According to optB88-vdW, the (110) surface of CdO in F-43m (9.1 Å film) has a theoretical band gap of 0.52 eV. In the lab, CdO (Fm-3m) shows an optical gap of 2.3 eV (undoped).

At the HSE06@PBE level, the (11-20) surface of PbSnSSe in R3m (12.8 Å film) shows a theoretical band gap of 1.34 eV.

At the rev-vdW-DF2 level, zinc antimonate(1 0 0) surface in P4₂/mnm, no. 136 (4.7 Å film) shows a theoretical band gap of 1.57 eV. When bulk ZnSb2O6 (P42/mnm) is measured, the band gap is 3.35 eV (powder, UV-vis diffuse reflectance).

According to GGA-PBEsol, a 2D sheet of Mo₃ReS₅Te₃ in Cm, no. 8 (2 layers) has a theoretical band gap of 0.00 eV.

According to r2SCAN+rVV10, HfTaB₂ in P4/mmm, no. 123 has a theoretical band gap of 0.00 eV.

At the HSE06 level, In₂GaAsSb₂ in P3m1, no. 156 shows a theoretical band gap of 0.00 eV.

At the GW (G₀W₀@PBE) level, ScAlBr₅Cl in P1, no. 1 shows a theoretical band gap of 4.17 eV.

At the HSE03 level, Cs2PbSnI6 in P4/mmm shows a theoretical band gap of 0.78 eV. Measurements on Cs2PbSnI6 (alloy, Pnma) find a band gap of 1.35 eV (film, optical absorption onset).

At the GGA-PBEsol level, a (100)-oriented slab of manganese aluminum germanide (about 8 Å thick) shows a theoretical band gap of 0.00 eV.

According to HSE06@PBE, ZnSiS₃(0 1 0) surface in Cc, no. 9 (16.7 Å film) has a theoretical band gap of 2.75 eV.

According to HSE06, InGaAlAs₃(112̄0) surface in P3m1, no. 156 (8.3 Å film) has a theoretical band gap of 1.81 eV.

At the PBE0@PBE level, tantalum pentoxide in C2/m, no. 12 shows a theoretical band gap of 5.65 eV. Experiment gives Ta2O5 (phase not stated) a band gap of 3.85 eV (crystalline).

According to GGA-PBEsol, E-phase TiNiSi(1 0 0) surface (6.1 Å film) has a theoretical band gap of 0.00 eV.

At the non-SCC DFTB+LJ (tight binding) level, a sheet of BN in Fmm2 (4 layers) shows a theoretical band gap of 3.77 eV. Experimentally, BN (hexagonal, trilayer, P63/mmc) has a band gap of 6.2 eV (few layers, doped, 3 layers, 4.7 K, scanning tunnelling spectroscopy).

At the HSE06 level, a 2D sheet of In₂TeSe shows a theoretical band gap of 2.10 eV.

According to GGA-PBEsol, WCoCuAl(1 1 0) surface in P4mm, no. 99 (7.9 Å film) has a theoretical band gap of 0.00 eV.

At the HSE06@PBE level, CdZnSeTe(112̄0) surface in R3m, no. 160 (4.3 Å film) shows a theoretical band gap of 2.87 eV.

According to HSE06@PBE, InGaPAs(0 1 0) surface in Cm, no. 8 (10.3 Å film) has a theoretical band gap of 1.67 eV.

According to GGA-PBE, LaCoTe in F4̄3m, no. 216 has a theoretical band gap of 0.63 eV.

At the RPBE level, Ag₃Cd(0001) surface in P6₃/mmc, no. 194 (9.6 Å film) shows a theoretical band gap of 0.00 eV.

At the HSE06@PBE level, wurtzite cadmium telluride in P6₃mc, no. 186 shows a theoretical band gap of 1.48 eV. In experiments on CdTe (P63mc), the band gap is 1.47 eV (film, UV-Vis absorption).

At the GGA-PBEsol level, lithium niobate in C2/m, no. 12 shows a theoretical band gap of 3.61 eV. Measurements on LiNbO3 (R3c) find a band gap of 4.0 eV (approximate value).

According to optB86b-vdW, a 2D sheet of Mo₃S₄SeTe in Cm, no. 8 (2 layers) has a theoretical band gap of 0.91 eV.

According to GGA-PBEsol, MgPbHfTiO₆ in R3m, no. 160 has a theoretical band gap of 2.72 eV.